DFT results

HSE06@PBE predicts that N2 Si1 Zn1 in No. 156 (-1% biaxial strain in the (0001) plane) has a calculated band gap of 2.3 eV.

SCAN predicts that Ge1 Pt1 Zr1 in No. 216 (remark: without LO-TO splitting) has a highest zone-center phonon of 221 cm⁻¹.

PBEsol gives Ca1 P2 Pb2 in No. 164 a formation energy of -0.5 eV per atom.

SevenNet-0 (machine-learned potential) predicts that NaN3 in R-3m (+2% uniaxial strain along [11-20]) has an energy relative to the unstrained cell of 0.509 meV/atom and a uniaxial stress, positive in tension of 0.520 GPa.

PET-OMat-S (machine-learned potential) gives TaMo3 in P4/mmm a formation energy of -0.1 eV per atom.

PBEsol gives xenotime-type LuAsO4 (on the lattice of LuVO4) (remark: doubtful) a hole mass (harmonic mean over directions) of 3.207 m_e.

PBEsol gives rock-salt TaC in No. 225 (+1% biaxial strain in the (001) plane) a density of 14.39 g/cm³, a mean distance to the nearest neighbour of 2.214 Å, a shortest distance from Ta to its first shell of neighbours of 2.214 Å, a longest distance from Ta to its first shell of neighbours of 2.242 Å and a strain normal to the (001) plane of -0.253 %. Experimentally, unstrained TaC (NaCl type, Fm-3m) has a density of 14.5 g/cm³ (X-ray density).

PBEsol predicts that B1 Ga1 P2 in No. 160 has a bulk modulus of 111 GPa.

PBEsol gives Y2ScGaN4 in R-3m (on the lattice of Y2ScInN4) an elastic constant C11 of 265.2 GPa, an elastic constant C12 of 105.3 GPa, an elastic constant C13 of 53.82 GPa, an elastic constant C33 of 311.2 GPa and an elastic constant C44 of 48.75 GPa.

r2SCAN+SOC predicts that Hf1 N3 Nb1 Ti1 in No. 107 (remark: doubtful: it includes the strain energy of another functional's geometry) has a formation energy of -1.7 eV per atom.

PBEsol gives InB3P4 in P-43m a longitudinal speed of sound in a polycrystal of 7.751 km/s, a transverse speed of sound in a polycrystal of 4.550 km/s and an elastic Debye temperature of 614.4 K.

SevenNet-l3i5 (machine-learned potential) gives C1 Mo1 W1 in No. 160 a lowest optical phonon at the zone centre (negative if imaginary) of 122.2 cm⁻¹.

AM05 gives Na in Im-3m a calculated band gap of 0.0 eV. Experimentally, Na (Im-3m) has a band gap of 0 eV (bcc, a metal, no gap).

PBEsol predicts that fluorite-type SrCl2 in Fm-3m has an electron effective mass of 0.38 electron masses.

r2SCAN gives C1 Hf2 N2 Nb1 in No. 164 an elastic constant C33 of 481.8 GPa, an elastic constant C44 of 211.5 GPa, a Drude plasma energy (mean over directions) of 6.476 eV, a Drude plasma energy (in the basal plane) of 6.926 eV, a Drude plasma energy (along c) of 5.464 eV and a resistivity times mean free path, ρλ (mean over directions) of 9.561 10⁻¹⁶ Ω m².

PBEsol predicts that Si2P2O in Cmc21 has a static dielectric constant of 11.

GFN1-xTB (tight binding) predicts that Al1 In1 P2 in No. 115 (+2.4% biaxial strain in the (100) plane, other dimensions held) has an energy relative to the unstrained cell of 12.89 meV/atom and a mean in-plane stress, positive in tension of 3.441 GPa.

PET-OMAD-S (machine-learned potential) gives Hg1 Mg1 Te3 Zn1 in No. 156 a lowest optical phonon at the zone centre (negative if imaginary) of 17.91 cm⁻¹.

vdW-DF gives antifluorite Na2S in Fm-3m (-2% biaxial strain in the (001) plane) an energy relative to the unstrained cell of 3.569 meV/atom and a mean in-plane stress, positive in tension of -1.208 GPa.

PBE predicts that wurtzite InN (-0.8% biaxial strain in the (0001) plane) has an energy relative to the unstrained cell of 1.517 meV/atom and a mean in-plane stress, positive in tension of -1.900 GPa.

PET-OMat-S (machine-learned potential) gives C1 Nb2 Ti1 in No. 194 a lowest optical phonon at the zone centre (negative if imaginary) of 32.47 cm⁻¹.

PBEsol predicts that As1 B3 N2 in No. 119 has a lowest optical phonon at the zone centre (negative if imaginary) of 257.1 cm⁻¹, a mean lattice thermal conductivity at 300 K of 113.7 W/(m K), a lattice thermal conductivity across the c axis at 300 K of 140.8 W/(m K) and a mean lattice thermal conductivity at 300 K with a single isotope of each element of 118.0 W/(m K).

PBEsol predicts that K in Im-3m (remark: doubtful) has a volume of 71 Å³ per atom. Measurements on it find a volume of 72.23 Å³/atom (78 K, diffraction).

r2SCAN predicts that Bi1 Cl6 Cs2 Li1 in No. 225 has a formation energy of -1.9 eV per atom.

PBEsol gives Cu3 Pt1 in No. 47 a volume of 12 Å³ per atom.

HSE06@PBE predicts that 3C-SiC in No. 216 (-2.4% uniaxial strain along [110]) has a calculated band gap of 2.0 eV. Experimentally, unstrained SiC (3C, F-43m) has a band gap of 2.4 eV (300 K).

PBEsol predicts that tetragonal rutile SnO2 (+1% uniaxial strain along [001]) has a lowest optical phonon at the zone centre (negative if imaginary) of 105.6 cm⁻¹, a mean lattice thermal conductivity at 300 K of 37.01 W/(m K), a lattice thermal conductivity across the c axis at 300 K of 31.84 W/(m K), a lattice thermal conductivity along the c axis at 300 K of 47.34 W/(m K) and a mean lattice thermal conductivity at 300 K with a single isotope of each element of 38.87 W/(m K). In experiments on unstrained SnO2 (P42/mnm), the thermal conductivity is 0.302 W/(cm K) (ceramic, 310.5 K, 98 wt% SnO2, bulk density 6.56 g/cm3) and the thermal conductivity is 98 W/(m K) (along c, 300 K). In experiments on unstrained SnO2 (rutile, P42/mnm), the thermal conductivity is 55 W/(m K) (in the basal plane).

PBEsol gives halite (NaCl) a volume of 22 Å³ per atom. Experimentally, NaCl (Fm-3m) has a volume of 22.43 Å³/atom (298 K, diffraction).

PET-OMAD-S (machine-learned potential) gives matlockite (PbFCl) in No. 129 a shear modulus (Hill average) of 19.60 GPa, a Young's modulus (Hill average) of 52.46 GPa, an elastic constant C11 of 83.06 GPa, an elastic constant C12 of 42.95 GPa, an elastic constant C13 of 42.85 GPa and an elastic constant C33 of 66.34 GPa.

PET-OMat-S (machine-learned potential) gives GaB2As2Sb in I-4m2 (remark: without LO-TO splitting) a highest zone-center phonon of 592 cm⁻¹.

r2SCAN predicts that Se2 Tl1 Y1 in No. 166 has a density of 6.428 g/cm³, a mean distance to the nearest neighbour of 2.991 Å, a lattice constant a of 4.170 Å, a lattice constant c of 23.23 Å and a mean distance from the Y site to its 6 nearest neighbours of 2.880 Å. In the lab, Se2 Tl1 Y1 (R-3m) shows a = 4.2, c = 23.26 Å (α-NaFeO2 type). In the lab, Se2 Tl1 Y1 (monoclinic) shows a density of 6.34 g/cm³ (X-ray).

PBEsol gives antifluorite Li2Te (+2.4% uniaxial strain along [111]) a Poisson's ratio (Hill average) of 0.210, a longitudinal speed of sound in a polycrystal of 3.810 km/s, a transverse speed of sound in a polycrystal of 2.309 km/s and an elastic Debye temperature of 268.4 K.